First-principles data

PBEsol+U+V predicts that CoO2 (space group C2/m, monoclinic) (element: Co) has a mean linear-response U of 9.25 eV, a linear-response inter-site V averaged over the ligands of 1.54 eV and a d-projected weight at the valence-band maximum (VBM) within PBEsol+U+V of 5 %.

r2SCAN predicts that Y12Ni6Ag (space group Im-3, cubic) has a magnetization M of 0.19 Bohr magnetons per atom.

r²SCAN+rVV10 predicts that the (100) surface of Ca2CdZn2Se5 (space group I-4m2) has a surface formation energy of 0.51 J/m2.

r2SCAN predicts that TbAgIn2 (space group Cmcm, orthorhombic) has a formation energy per atom of -0.45 eV per atom.

the study of a defect (r²SCAN, against HSE06's band edges) gives a copper interstitial (Cu_i) in Bi10Mo3O24 (space group C2, monoclinic) a mid-gap defect formation energy in the most favourable chemical-potential limit of 1.02 eV and a formation energy of interstitial Cu at mid-gap, referenced to elemental Cu of 1.02 eV.

r2SCAN predicts that a (211) slab of Hf4N (space group Pm-3m, cubic) has a surface formation energy of 2.19 J/m2.

HSE06 predicts that SrSiF6 (space group R-3m, rhombohedral) has a theoretical minimum direct band gap of 10.19 eV and a theoretical Eg^SOC of 10.19 eV.

r2SCAN predicts that ZnTeO4 (space group P2_1/c, monoclinic) has a formation energy per atom of -1.25 eV per atom.

HSE06 gives ZnBeSe2 (space group I-42d, tetragonal) a theoretical band gap of 3.60 eV.

HSE06 predicts that Ag2HgGeSe3S (space group Cm, monoclinic) has a theoretical minimum direct band gap of 0.83 eV and a theoretical Eg^SOC of 0.79 eV.

r2SCAN gives BiPuO4 (space group I4_1/amd, tetragonal) a formation energy per atom of -2.31 eV per atom.

r²SCAN+U predicts that a (110) slab of Mn3V2O8 (space group Cmce, orthorhombic) has an adsorption energy for H2O bound to a cationic metal or metalloid centre of -1.20 eV, an adsorption energy for CO bound to a cationic metal or metalloid centre of -0.50 eV and a CO adsorption energy minus H2O adsorption energy on a metal/metalloid cation of 0.70 eV.

Experimentally, Sr3MgSi2O8 (monoclinic P21/a, P21/c) has a band gap of 5.96 eV (powder, diffuse reflectance spectroscopy). r2SCAN predicts that Sr3MgSi2O8 (space group C2/c, monoclinic) has a theoretical band gap of 5.62 eV.

r²SCAN+rVV10 predicts that TaTeS (space group P2_1/m, monoclinic) has an exfoliation energy excluding the vdW contribution of 4.9 meV/Å^2.

r2SCAN gives a neutral oxygen vacancy defect (v_O) in Ba3LaIr2O9 (space group P6_3/mmc, hexagonal) a change in total supercell magnetisation on introducing a vacancy of -0.12 μB.

r2SCAN predicts that Bi6CoO12 (space group P-1, triclinic) has a G of 34 GPa and an E-modulus of 88 GPa.